We ran r2SCAN on MgB3N3Se (space group P-1) and found that its net magnetic moment μ is 0.00 μB per atom. We ran r2SCAN+U+rVV10 on orthorhombic CoSnWO6 (space group Pbcn) and found that its net magnetic moment μ is 0.00 μB per atom. When monoclinic Ge2TaO6 (space group Pc) is calculated with r2SCAN, the net magnetic moment μ is 0.00 μB per atom. When tetragonal Mo9Ge (space group P4_2/mmc) is calculated with r2SCAN, the net magnetic moment μ is 0.00 μB per atom. When tetragonal ThAgSbO (space group P4/nmm) is calculated with r2SCAN, the net magnetic moment μ is 0.00 μB per atom. We ran r2SCAN+rVV10 on Bi2IrVTe6 (space group Pmn21) (remark: the magnetic order is undecided) and found that its net magnetic moment μ is 0.20 μB per atom. When Zn3WO5 (space group Cmc21) is calculated with r2SCAN, the net magnetic moment μ is 0.00 μB per atom. Experimentally, Mn2VGa (Fm-3m) has a net moment of 0.47 μB/atom (at 5 K, on a polycrystal). We ran PBEsol on cubic Mn2VGa (space group Fm-3m) and found that its net magnetic moment μ is 0.48 μB per atom. When trigonal NaSrCd2GeBi (space group P3m1) is calculated with r2SCAN+rVV10, the net magnetic moment μ is 0.00 μB per atom. When ZnScO (space group P3) is calculated with r2SCAN (remark: the magnetic order is undecided), the net magnetic moment μ is 0.02 μB per atom. We ran r2SCAN+U on monoclinic CoThCl6 (space group P2_1/c) (remark: the magnetic order is undecided) and found that its net magnetic moment μ is 0.38 μB per atom. When Ge3Se7 (space group Cc) is calculated with r2SCAN+rVV10, the net magnetic moment μ is 0.00 μB per atom. We ran r2SCAN on Ag3ScGeO5 (space group Cm) and found that its net magnetic moment μ is 0.00 μB per atom. We ran r2SCAN+U+rVV10 on CuCrO2 (space group R-3m) and found that its net magnetic moment μ is 0.00 μB per atom. We ran r2SCAN+rVV10 on tetragonal ZrV2S5 (space group P4/mmm) and found that its net magnetic moment μ is 0.00 μB per atom. We ran r2SCAN on orthorhombic Ge2WO5 (space group Pbcn) and found that its net magnetic moment μ is 0.00 μB per atom.